First-principles data

Zn2SeS (P-4m2) by DFT (r2SCAN) -> volume 21.1 Å³ per atom
Hf3Co2Si3 (Cmcm, no. 63), spin polarization neglected by DFT (r2SCAN) -> volume 14.9 Å³ per atom
Ca4PI5 (C2/m, no. 12) by DFT (r2SCAN) -> volume 36.2 Å³ per atom
Ho3ScO6 (R-3, no. 148) by DFT (r2SCAN) -> volume 13.8 Å³ per atom
InBi (Fm-3m), no spin by r2SCAN+rVV10 -> volume 30.1 Å³ per atom; vs experiment: InBi (P4/nmm): volume = 29.88 Å³/atom (diffraction)
Ni4Ir3 (I4/mmm, no. 139) by DFT (r2SCAN) -> volume 12.3 Å³ per atom
MgZn3Se4 (I-42m, no. 121) by DFT (r2SCAN) -> volume 23.6 Å³ per atom
perovskite GdScO3 by DFT (r2SCAN) -> volume 12.5 Å³ per atom; vs experiment: volume = 12.47 Å³/atom (diffraction)
MnIr7 (Fm-3m, no. 225) by DFT (r2SCAN) -> volume 14.1 Å³ per atom
CoC5H5O4NS·3H2O (P21, no. 4) by r2SCAN+rVV10 -> volume 8.9 Å³ per atom; vs experiment: volume = 9.44 Å³/atom (293 K, diffraction)
ZnAlSbTe (R3m, no. 160) by DFT (r2SCAN) -> volume 29.1 Å³ per atom
V3P (P42/n, no. 86) by DFT (r2SCAN) -> volume 12.7 Å³ per atom
MnNi4 (Cmmm) by DFT (r2SCAN) -> volume 11.1 Å³ per atom
BaVOF4 (Fdd2, no. 43) by r2SCAN+U -> volume 14.3 Å³ per atom; vs experiment: volume = 14.40 Å³/atom (diffraction)
Pb9TiO11 (P4, no. 75) by r2SCAN+rVV10 -> volume 18.1 Å³ per atom
CoTe (P63/mmc, no. 194) by DFT (r2SCAN) -> volume 18.7 Å³ per atom
Sr2Cu4Zn5 (Fmmm) by DFT (r2SCAN) -> volume 18.2 Å³ per atom
Np2O2S (P-3m1, no. 164) by DFT (r2SCAN) -> volume 18.3 Å³ per atom
SrLaTe2 (P-3m1) by DFT (r2SCAN) -> volume 35.8 Å³ per atom
zincblende CdTe (F-43m, no. 216) by r2SCAN+rVV10 -> volume 34.6 Å³ per atom; vs experiment: volume = 34.01 Å³/atom (diffraction)
ZnHfO3 (R-3c, no. 167) by DFT (r2SCAN) -> volume 11.8 Å³ per atom
V8Ga4CN3 (P-3m1) by DFT (r2SCAN) -> volume 11.6 Å³ per atom
Sc6Ni2Si (Immm, no. 71) by DFT (r2SCAN) -> volume 19.3 Å³ per atom
C6H14N4 (C2/c, no. 15) by r2SCAN+rVV10 -> volume 8.1 Å³ per atom; vs experiment: volume = 8.75 Å³/atom (120 K, diffraction)
Tb3CuSnS7 (P63, no. 173) by DFT (r2SCAN) -> volume 21.4 Å³ per atom
Ag2MgSiTe4 (I-42m) by r2SCAN+rVV10 -> volume 30.8 Å³ per atom
CaMoO3 (Pnma, no. 62) by DFT (PBEsol) -> volume 11.6 Å³ per atom; vs experiment: volume = 11.84 Å³/atom (diffraction)
Ni2GeP (Pbcm, no. 57) by DFT (r2SCAN) -> volume 13.0 Å³ per atom
Cl (Cmce, no. 64) by rev-vdW-DF2 -> volume 25.8 Å³ per atom; vs experiment: volume = 27.53 Å³/atom (22 K, diffraction)
beta-K2Te2 (P63/mmc, no. 194) by r2SCAN+rVV10 -> volume 40.6 Å³ per atom; vs experiment: volume = 42.70 Å³/atom (diffraction)
Sr4CoNbO8 (Cmmm, no. 65) by DFT (r2SCAN) -> volume 13.4 Å³ per atom
Li2CeN2 (P-3m1, no. 164) by r2SCANh -> volume 11.9 Å³ per atom